Comparing methods with experiment: net moment

Co21Sn2B6 (Fm-3m)
- calculated, r²SCAN: 0.924 μB/atom
- calculated, GGA-PBEsol: 0.659 μB/atom
- calculated, GGA-PBE: 0.681 μB/atom
- calculated, MGGAC: 1.006 μB/atom
- experiment: 0.514 μB (saturation moment per atom, tau (Cr23C6 type), per Co atom, extrapolated to 0 K and infinite field)

Na2NiFeF7 weberite
- calculated, r²SCAN+U: 0.273 μB/atom
- experiment: 0.209 μB (saturation moment per atom, weberite type, single crystal)
- experiment: 0.136 μB (saturation moment per atom, weberite, 4.2 K)

Th2Ni17-type Yb2Co17
- calculated, r²SCAN: 1.572 μB/atom
- experiment: 1.08 μB (saturation moment per atom, Th2Ni17 type, 4.2 K)

2H-La2Co7
- calculated, r²SCAN: 1.076 μB/atom
- experiment: 0.733 μB (saturation moment per atom)

NpFe4P12 (Im-3)
- calculated, r²SCAN: 0.176 μB/atom
- experiment: 0.0794 μB (saturation moment per atom, filled skutterudite, single crystal, along [100], 5 K, easy axis, below 1 T)

NiAs-type MnSb (P63/mmc)
- calculated, GGA-PBE: 1.59 μB/atom
- calculated, optB88-vdW: 1.554 μB/atom
- calculated, RPBE: 1.59 μB/atom
- calculated, PW91: 1.587 μB/atom
- calculated, GGA-PBEsol: 1.566 μB/atom
- calculated, r²SCAN+rVV10: 1.751 μB/atom
- calculated, rSCAN: 1.861 μB/atom
- calculated, r²SCAN: 1.86 μB/atom
- experiment: 1.76 μB (saturation moment per atom, NiAs type)

CoFe2O4 (Fd-3m)
- calculated, GGA-PBE: 0.714 μB/atom
- calculated, LAK: 1.143 μB/atom
- calculated, optB86b-vdW: 0.714 μB/atom
- calculated, LDA (VWN): 0.714 μB/atom
- calculated, r²SCAN: 1.365 μB/atom
- calculated, GGA-PBEsol: 0.714 μB/atom
- calculated, PW91: 0.714 μB/atom
- calculated, DFT-LDA: 0.714 μB/atom
- experiment: 0.529 μB (saturation moment per atom, spinel, 0 K)
- experiment: 0.5635 μB (saturation moment per atom, cubic spinel, 5 K, magnetometry)

τ-boride Co20Al3B6
- calculated, r²SCAN: 0.796 μB/atom
- calculated, GGA-PBE: 0.619 μB/atom
- calculated, GGA-PBEsol: 0.596 μB/atom
- experiment: 0.462 μB (saturation moment per atom, tau (Cr23C6 type), per Co atom, extrapolated to 0 K and infinite field)